DFT results

- trigonal Nb4O15Sr5 in #165: HSE06 (remark: of the electrons alone, at long wavelengths) refractive index 2.05, birefringence 0.126
- triclinic Cl5Hg7InS6 in #2: SCAN formation energy -0.57 eV per atom
- FeV2O4 in Fd-3m: PBE0 bulk modulus 183 GPa
- CoPt3 in Pm-3m: RPBE bulk modulus 213 GPa
- tetragonal Ge3Nb5: r²SCANh lattice constant a 10.171 Å, lattice constant c 5.120 Å; vs measured: a = 10.146, c = 5.136 Å (W5Si3 type)
- orthorhombic Ba8S15Sn4 in #29: r2SCAN calculated least direct gap 2.42 eV; vs measured: band gap = 2.31 eV (orthorhombic)
- cubic perovskite barium iridium trioxide: PBEsol lattice constant a 4.000 Å; vs measured: a = 4.101 Å (diffraction)
- β-Ge3N4 in P63/m: OFR2 lattice constant a 8.059 Å, lattice constant c 3.084 Å; vs measured: a = 8.032, c = 3.078 Å (β)
- orthorhombic B11Ba4FO20 in #36, on the r2SCAN structure: r²SCAN with independent particles and HSE06's gap, where absorption reaches 1 per μm calculated optical gap 7.07 eV
- Mg7Si4O14(OH)2 in C2: PBE0 volume 9.3 Å³ per atom; vs measured: Mg7Si4O14(OH)2 (Pmma): volume = 9.28 Å³/atom (diffraction)
- zircon-type neodymium orthovanadate: revTPSS lattice constant a 7.386 Å, lattice constant c 6.430 Å; vs measured: a = 7.329, c = 6.436 Å (zircon)
- σ-AlTa2 in #136: HSE06+D3 formation energy -0.33 eV per atom; vs measured: formation enthalpy = -34.2 kJ/mol (298 K, Knudsen effusion mass spectrometry)
- monoclinic Ba2O8V2Zn in #14: RPBE lattice constant a 8.393 Å, lattice constant b 16.714 Å, lattice constant c 6.212 Å, cell angle β 89.95 degrees
- triclinic Cs2In2O16Te6 in #2: r²SCAN+D4 lattice constant a 5.813 Å, lattice constant b 7.763 Å, lattice constant c 11.304 Å, cell angle α 79.49 degrees, cell angle β 89.39 degrees, cell angle γ 69.38 degrees
- orthorhombic Ba3Dy2P4S16 in #60: rVV10 formation energy -1.24 eV per atom
- cubic Eu3S4 (trieuropium tetrasulfide) in #220: r²SCAN+D3 volume 22.1 Å³ per atom; vs measured: volume = 20.52 Å³/atom (diffraction)
- titanite (calcium titanosilicate) in #15: r²SCANh, Reuss's bound, as under hydrostatic pressure bulk modulus 135 GPa; vs measured: bulk modulus = 131.4 GPa (titanite A2/a, isothermal, high-pressure A2/a phase, fit to data above 3.6 GPa, K' fixed at 4, high-pressure X-ray diffraction)
- orthorhombic Os2Si3 (osmium sesquisilicide) in #60: optB88-vdW calculated band gap 0.81 eV; vs measured: band gap = 2.3 eV (Ru2Si3 type, orthorhombic, 300 K, direct)
- alpha-quartz GeO2 in P3121: rVV10 lattice constant a 4.984 Å, lattice constant c 5.750 Å; vs measured: a = 4.972, c = 5.684 Å (trigonal, C8 type)
- cubic DyNiSb in #216: HSE06, corrected for spin-orbit coupling (remark: 4f levels left out) calculated band gap 0.44 eV; vs measured: band gap = 0.13 eV (quoted experiment)
- monoclinic Ga4S7Sn in #7: optB86b-vdW lattice constant a 7.286 Å, lattice constant b 6.380 Å, lattice constant c 12.465 Å, cell angle β 106.74 degrees; vs measured: a = 7.269, b = 6.361, c = 12.408 Å (293 K, X-ray diffraction, on the paper's own axes)
- skutterudite CeOs4P12: PBE0 elastic constant C33 381 GPa, elastic constant C44 132 GPa, elastic constant C66 132 GPa
- cubic Ca3Cr2O12Si3 in #230: MS2 spin moment of Cr 2.40 μB
- monoclinic Cs2CO3 (dicesium carbonate) in #14: HSE06 calculated band gap 4.74 eV
- beta-sodium disulphide in #194: MS2 formation energy -0.96 eV per atom; vs measured: formation enthalpy = -398 kJ/mol (powder, 298.15 K, experimental value quoted from the National Bureau of Standards tables)
- tephroite (dimanganese silicate): revPBE formation energy -1.87 eV per atom; vs measured: formation enthalpy = -413.5 kcal/mol (tephroite, 298 K)
- cubic S4TaTl3 in #217: vdW-DF-cx volume 27.6 Å³ per atom; vs measured: volume = 28.20 Å³/atom (diffraction)
- marcasite-type osmium diphosphide: revPBE+D3 volume 14.3 Å³ per atom; vs measured: volume = 14.64 Å³/atom (diffraction)
- scheelite-type CaMoO4 in I41/a: vdW-DF2 lattice constant a 5.337 Å, lattice constant c 11.683 Å; vs measured: a = 5.226, c = 11.43 Å (scheelite, 298 K, X-ray diffraction)
- δ-dierbium trisulfide: rVV10 formation energy -2.15 eV per atom
- hexagonal AsClHg3S4 in #186, on the r2SCAN structure: HSE06 with spin-orbit coupling calculated least direct gap 2.72 eV
- Heusler Ni2HfAl in Fm-3m: HSEsol spin moment of Ni 0.25 μB